First-principles data

Q: What does HSE06 give for Ba2O6SnTi (space group Fm-3m) (at p = 6 GPa)?
A: The calculated VBM–CBM gap is 4.8 eV.

Task: estimate the HSE06@PBE result for MoSe3TeW (space group P3m1) ([1-100] axis strained uniaxially by -0.75%).
Answer: calculated VBM–CBM gap 1.1 eV

Task: estimate the PBEsol result for CHfMo4N4 (space group Imm2).
Answer: calculated VBM–CBM gap 0.0 eV

Task: estimate the HSE06@PBE result for a freestanding sheet of ordered W0.5Mo0.5Te2 (in-plane uniaxial ε = +0.75%, ⊥ shortest lattice translation).
Answer: calculated VBM–CBM gap 1.6 eV

Q: What does rev-vdW-DF2 give for BrIn (space group Cmcm) ([100] axis strained uniaxially by +1%)?
A: The calculated VBM–CBM gap is 1.1 eV.
Experiment gives BrIn (Cmcm) a band gap of 2.13 eV (an indirect exciton gap, at 2 K, by wavelength-modulated absorption, on a single crystal).

Task: estimate the PBEsol result for Mo2NbO8V (space group Pmmm) (at p = 6 GPa) (remark: doubtful).
Answer: calculated VBM–CBM gap 0.0 eV

Q: What does PBE+D3(BJ) give for HfMoS4 (space group Cm)?
A: The calculated VBM–CBM gap is 0.0 eV.

Task: estimate the HSE06@PBE result for 10H-CSi (space group P3m1).
Answer: calculated VBM–CBM gap 3.0 eV
As measured, CSi (4H, P63mc) has a band gap of 3.3 eV.

Task: estimate the r2SCAN result for FeScO3 (space group R32) (remark: not the ground state).
Answer: calculated VBM–CBM gap 1.1 eV

Task: estimate the HSE06 result for Ba2BiNbO6 (space group P4/mmm).
Answer: calculated VBM–CBM gap 0.0 eV
Experiment gives Ba2BiNbO6 (double perovskite, R-3) a band gap of 2.8 eV (film, 300 K, UV-vis-NIR absorption).

Q: What does rVV10 give for Ge2S3Sc2Se2 (space group P3m1) (under biaxial strain of +0.5% in the (0001) plane)?
A: The calculated VBM–CBM gap is 0.9 eV.

Q: What does HSE06@PBE give for O2Zr (space group C2/m)?
A: The calculated VBM–CBM gap is 6.3 eV.
Experimentally, O2Zr (phase not stated) has a band gap of 6.0 eV (298 K).

Q: What does LDA give for rock-salt SnTe (space group Fm-3m) (-1% biaxial strain in the (110) plane)?
A: The calculated VBM–CBM gap is 0.0 eV.
When unstrained SnTe (rock-salt, Fm-3m) is measured, the band gap is 0.3 eV (0 K, direct).

Q: What does HSE06@PBE give for NaNbSe2 (space group P63/mmc)?
A: The calculated VBM–CBM gap is 0.8 eV.

Task: estimate the PBEsol result for CsCuN2Sn (space group P-4m2).
Answer: calculated VBM–CBM gap 0.0 eV

Q: What does MS2 give for a freestanding sheet of S2Ta (biaxial strain ε∥ = -2%)?
A: The calculated VBM–CBM gap is 0.0 eV.